DFT results

We ran GGA-PBEsol on fluorite titanium dioxide and found that its bulk modulus is 271 GPa. Experiment gives TiO2 (phase not stated) a bulk modulus of 214 GPa (adiabatic). When the sodium gallium telluride NaGaTe2 (I-42d, No. 122) (at the lattice parameters of CuGaTe2) is calculated with GGA-PBEsol, the calculated band gap is 1.93 eV. We ran MACE-MPA-0 (machine-learned potential) on the lithium bismuth antimonide Li6BiSb (P4/mmm, No. 123) (1/1 superlattice) and found that its shear modulus (Hill average) is 25.50 GPa, its Young's modulus (Hill average) is 59.76 GPa, its Poisson's ratio (Hill average) is 0.172, its longitudinal speed of sound in a polycrystal is 3.902 km/s, its transverse speed of sound in a polycrystal is 2.456 km/s and its elastic Debye temperature is 305.5 K. When wurtzite ZnO (P63mc) (+2.25% biaxial strain in the (0001) plane) is calculated with GW (G0W0 from PBE), the calculated band gap is 1.85 eV. As measured, unstrained ZnO (P63mc) has a band gap of 3.2 eV (bulk). We ran PET-OMAD-S (machine-learned potential) on hexagonal Ag2O (P-3m1) and found that its elastic constant C44 is 47.50 GPa, its Poisson's ratio (Hill average) is 0.381, its longitudinal speed of sound in a polycrystal is 4.202 km/s, its transverse speed of sound in a polycrystal is 1.846 km/s and its elastic Debye temperature is 259.4 K. When Ag2O (Pn-3m) is measured, the Debye temperature is 90 K. We ran PET-OMAD-S (machine-learned potential) on sodium bismuth sulfide (NaBiS2) (R-3m, No. 166) and found that its bulk modulus is 42 GPa. When MgO (Fm-3m) is calculated with GGA-PBEsol, the Poisson's ratio (Hill average) is 0.187, the longitudinal speed of sound in a polycrystal is 9.611 km/s, the transverse speed of sound in a polycrystal is 5.964 km/s and the elastic Debye temperature is 930.0 K. Measurements on it find a Poisson's ratio of 0.183 (300 K, isotropic average from single-crystal constants), a longitudinal speed of sound of 9.71 km/s (298 K), a transverse speed of sound of 6.039 km/s (rock salt, 293 K, Hill average of single-crystal constants, resonance) and a Debye temperature of 946 K (calorimetric, low-temperature limit). When Cs2GeCl6 (Fm-3m) is calculated with DFT-LDA, the energy of formation is -1.68 eV/atom. Experiment gives it a formation enthalpy of -1451 kJ/mol (single crystal, 298 K). We ran r²SCAN on cubic zirconium nitride ((001) biaxial strain, ε = -1.5%) and found that its phonon-limited resistivity at 300 K is 13.2 μΩ cm. In the lab, unstrained ZrN (cubic (A1), Fm-3m) shows a resistivity of 13.6 μΩ cm. We ran PET-OMAD-S (machine-learned potential) on WSi2Ru (Fm-3m, No. 225) and found that its shear modulus (Hill average) is 67.52 GPa, its Young's modulus (Hill average) is 185.3 GPa, its elastic constant C11 is 342.8 GPa, its elastic constant C12 is 190.8 GPa, its elastic constant C44 is 62.40 GPa and its Poisson's ratio (Hill average) is 0.372. When the barium indium vanadium oxide Ba2InVO6 (Fm-3m, No. 225) is calculated with GGA-PBEsol, the energy of formation is -2.56 eV/atom. We ran GGA-PBEsol on cubic perovskite cesium cadmium fluoride (Pm-3m, No. 221) and found that its bulk modulus is 62 GPa. As measured, it has a bulk modulus of 63.31 GPa (perovskite (cubic), 298 K, adiabatic, ultrasonic pulse). When α-germanium telluride (R3m, No. 160) ((11-20) biaxial strain, ε = +3%) is calculated with CHGNet 0.3.0 (machine-learned potential) (remark: doubtful), the volume is 27.6 Å³/atom. In experiments on unstrained GeTe (Fm-3m), the volume is 27.27 Å³/atom (diffraction). When HfSiC2 (R3m) (-2% uniaxial strain along [0001]) is calculated with optB88-vdW, the energy relative to the unstrained cell is 5.356 meV/atom and the uniaxial stress, positive in tension is -6.497 GPa. We ran GGA-PBEsol on intermetallic Al3Ag (P4/mmm, No. 123) (at the lattice parameters of Ru3Ag) and found that its resistivity times mean free path, ρλ (mean over directions) is 7.552 10⁻¹⁶ Ω m², its resistivity times mean free path, ρλ (in the basal plane) is 6.556 10⁻¹⁶ Ω m², its resistivity times mean free path, ρλ (along c) is 10.84 10⁻¹⁶ Ω m², its Poisson's ratio (Hill average) is 0.324, its longitudinal speed of sound in a polycrystal is 6.851 km/s and its transverse speed of sound in a polycrystal is 3.495 km/s. When zinc-blende AlP (F-43m) (-1% uniaxial strain along [111]) is calculated with LAK, the calculated band gap is 2.32 eV. In experiments on unstrained AlP (sphalerite, F-43m), the band gap is 2.5 eV (298 K).